Q: What does rVV10 give for GaCl2I (P-1) (at 2 GPa) (remark: without LO-TO splitting)?
A: The highest optical phonon frequency at Γ is 390 1/cm.

Q: What does HSE give for TlSbF4 (C2) (+2% biaxial strain in the (001) plane) (remark: without LO-TO splitting)?
A: The highest optical phonon frequency at Γ is 536 1/cm.

Task: estimate the HSE result for α-VIr (Cmmm, #65) (-1.5% axial strain in the [100] direction) (remark: without LO-TO splitting).
Answer: highest optical phonon frequency at Γ 403 1/cm

Q: What does rVV10 give for Sn3S2Se4 (P3m1) (remark: without LO-TO splitting)?
A: The highest optical phonon frequency at Γ is 290 1/cm.

Q: What does r²SCAN give for Br4 Hf1 I2 Rb2 (C2/m, #12) (remark: without LO-TO splitting)?
A: The highest optical phonon frequency at Γ is 196 1/cm.

Q: What does PET-OMAD-S+D3(BJ) (machine-learned potential) give for B1 Br3 (P6$_3$/m, #176) (under 2 GPa pressure) (remark: without LO-TO splitting)?
A: The highest optical phonon frequency at Γ is 800 1/cm.

Q: What does r²SCAN give for B4 In1 N1 P4 (R3m, #160) (with the lattice vectors of InB$_4$NAs$_4$) (remark: without LO-TO splitting)?
A: The highest optical phonon frequency at Γ is 868 1/cm.

Task: estimate the GGA-PBEsol result for GeS2 (Fdd2) (-1.6% uniaxial strain along [010]) (remark: without LO-TO splitting).
Answer: highest optical phonon frequency at Γ 428 1/cm

Task: estimate the r²SCAN result for O12 W1 Y6 (R$\bar{3}$, #148) (biaxially strained by +3% in the (11$\bar{2}$0) plane) (remark: without LO-TO splitting).
Answer: highest optical phonon frequency at Γ 772 1/cm

Task: estimate the r2SCAN+D3(BJ)-ATM result for F6 I1 K1 (R$\bar{3}$, #148) (remark: without LO-TO splitting).
Answer: highest optical phonon frequency at Γ 570 1/cm

Q: What does GGA-PBEsol give for chalcopyrite CuInSe$_2$ (I$\bar{4}$2d, #122) (-1.6% axial strain in the [110] direction) (remark: without LO-TO splitting)?
A: The highest optical phonon frequency at Γ is 214 1/cm.
As measured, unstrained CuInSe2 (I-42d) has a highest zone-centre phonon of 212 cm⁻¹ (unpolarised far-infrared reflectivity).

Q: What does GGA-PBEsol give for ZnTiO3 (Cmc21) (+1.5% uniaxial strain along [010]) (remark: without LO-TO splitting)?
A: The highest optical phonon frequency at Γ is 757 1/cm.